Formula  Space group  System  Theory  Remark  Highest Γ-point phonon frequency [cm⁻¹]  experimental value
Al1 As3 Ga2  I4̄m2, no. 119  +2.4% biaxial strain in the (001) plane, other dimensions held  PBEsol  without LO-TO splitting  353  -
C₁₁H₁₂FIN₄O₃  P1, no. 1  at 2 GPa  r2SCAN+D3(BJ)  without LO-TO splitting  3705  -
C₄H₁₁NO₂  P2₁/c, no. 14  at 4.5 GPa  r2SCAN+D3(BJ)  without LO-TO splitting  3492  -
C₇H₇ClO₄  P1̄, no. 2  -  PET-MAD-S 1.6+D3(BJ) (machine-learned potential)  without LO-TO splitting  3606  -
As1 Ga3 In2 P4  Cm, no. 8  -  MACE-MPA-0 (machine-learned potential)  without LO-TO splitting  344  -
Ca2 Sn4 Sr1  Immm, no. 71  -  r²SCAN  without LO-TO splitting  189  -
L12 TiPd₃  Pm3̄m, no. 221  -2.4% biaxial strain in the (111) plane  PBEsol  without LO-TO splitting  256  -
Mo3Pt2NiSi3  P3m1  -  PET-OMat-S (machine-learned potential)  without LO-TO splitting  331  -
Cu1 Pt2 Zr1  I4/mmm, no. 139  -  SevenNet-0 (machine-learned potential)  without LO-TO splitting  170  -
Hg3 Se4 Zn1  Amm2, no. 38  -  Stillinger-Weber (force field)  without LO-TO splitting  299  -
Bi2 Co1 La1  P4/nmm, no. 129  -  MACE-MPA-0 (machine-learned potential)  without LO-TO splitting  148  -
Au3 Mn2 Ni3  Pmmm, no. 47  -  MACE-MPA-0 (machine-learned potential)  without LO-TO splitting  229  -
Hg1 Na4 P2  R3̄m, no. 166  +1.5% uniaxial strain along [0001], other dimensions held  PBEsol  without LO-TO splitting  329  unstrained Hg1 Na4 P2 (R-3m): highest zone-centre phonon = 350 cm⁻¹ (powder, far-infrared absorption)
Al2 Co1 Ni1  P4/mmm, no. 123  -  r²SCAN  without LO-TO splitting  392  -
ScAuS2  R-3m  -  PET-OMat-S (machine-learned potential)  without LO-TO splitting  264  -
Se4 Ti1 Zn2  I4̄2m, no. 121  -  SevenNet-0 (machine-learned potential)  without LO-TO splitting  309  -